First-principles data

[DFT-r2SCAN] RbTa(PO4)2 (C2/m): shear elastic modulus = 17 GPa, Young's modulus E = 42 GPa
[r2SCAN+D4] Ta3Te4S2 (C2/m): shear elastic modulus = 15 GPa, Young's modulus E = 39 GPa
[r2SCAN+rVV10] SnSbTe3 (R3m): shear elastic modulus = 10 GPa, Young's modulus E = 26 GPa
[DFT-r2SCAN] Sc7TaB24O48 (P1): shear elastic modulus = 27 GPa, Young's modulus E = 67 GPa
[r2SCAN+rVV10] BaTl2Sb (P4mm): shear elastic modulus = 18 GPa, Young's modulus E = 44 GPa
[DFT-PBEsol] PrIr3B2 (P6/mmm): shear elastic modulus = 91 GPa, Young's modulus E = 244 GPa
[DFT-r2SCAN] AlHf3N2 (P6_3/mmc): shear elastic modulus = 140 GPa, Young's modulus E = 339 GPa
[DFT-r2SCAN] Cu2NiO4 (C2/c): shear elastic modulus = 64 GPa, Young's modulus E = 168 GPa
[DFT-r2SCAN] V4Ge2C (P-62m): shear elastic modulus = 105 GPa, Young's modulus E = 261 GPa
[DFT-PBEsol] NbPt (Pmma): shear elastic modulus = 121 GPa, Young's modulus E = 313 GPa
[r2SCAN+rVV10] PbSnS2 (Pmc2_1): shear elastic modulus = 22 GPa, Young's modulus E = 54 GPa
[DFT-r2SCAN] scandia (Sc2O3) (R-3c): shear elastic modulus = 89 GPa, Young's modulus E = 231 GPa; vs expt.: Sc2O3 (Ia-3): shear modulus = 90.5 GPa (on a polycrystal), Young's modulus = 241.24 GPa (ceramic, transparent, low porosity)
[r2SCAN+U+rVV10] cryolite-type Na3CuF6 (P21/c): shear elastic modulus = 29 GPa, Young's modulus E = 75 GPa
[DFT-r2SCAN] MnBe16Sn7Ge8As32 (P-4): shear elastic modulus = 46 GPa, Young's modulus E = 113 GPa
[DFT-r2SCAN] Nd2FeCo17Si8 (Fmmm): shear elastic modulus = 77 GPa, Young's modulus E = 204 GPa
[DFT-r2SCAN] Rb2ZnGeTe4 (I-42m): shear elastic modulus = 11 GPa, Young's modulus E = 28 GPa
[r2SCAN+U] Sr16Ni15FeO48 (Cm): shear elastic modulus = 50 GPa, Young's modulus E = 129 GPa
[DFT-PBEsol] La12Ni23Rh36Be (P-6m2): shear elastic modulus = 77 GPa, Young's modulus E = 203 GPa
[r2SCAN+D4] As2Te2S (R-3m): shear elastic modulus = 22 GPa, Young's modulus E = 54 GPa
[DFT-r2SCAN] La8Ir24AuGa15 (Cmm2): shear elastic modulus = 87 GPa, Young's modulus E = 224 GPa
[DFT-r2SCAN] HfNi2Si2 (I4/mmm): shear elastic modulus = 86 GPa, Young's modulus E = 225 GPa
[r2SCAN+U+rVV10] ZnMnGeO4 (Pnma): shear elastic modulus = 49 GPa, Young's modulus E = 131 GPa
[DFT-r2SCAN] LaNbN2 (P63/mmc): shear elastic modulus = 122 GPa, Young's modulus E = 308 GPa
[DFT-r2SCAN] GeSb4Se4 (P-3m1): shear elastic modulus = 14 GPa, Young's modulus E = 35 GPa
[DFT-r2SCAN] Rb3Sn4 (Immm): shear elastic modulus = 9 GPa, Young's modulus E = 23 GPa
[DFT-r2SCAN] MgCu2Ga3 (P4mm): shear elastic modulus = 22 GPa, Young's modulus E = 61 GPa
[DFT-r2SCAN] Tl2NpF6 (C2/c): shear elastic modulus = 13 GPa, Young's modulus E = 35 GPa
[DFT-r2SCAN] Al4SnO7 (Pmn2_1): shear elastic modulus = 37 GPa, Young's modulus E = 91 GPa
[r2SCAN+rVV10] Bi10Se3 (R-3m): shear elastic modulus = 19 GPa, Young's modulus E = 48 GPa
[DFT-r2SCAN] La3Ir2Ga3 (Cmcm): shear elastic modulus = 17 GPa, Young's modulus E = 48 GPa
[DFT (LDA)] Zr3GaO (Cmcm): shear elastic modulus = 82 GPa, Young's modulus E = 210 GPa
[r2SCAN+rVV10] Hf3Zn2Ga10Al (C2): shear elastic modulus = 60 GPa, Young's modulus E = 151 GPa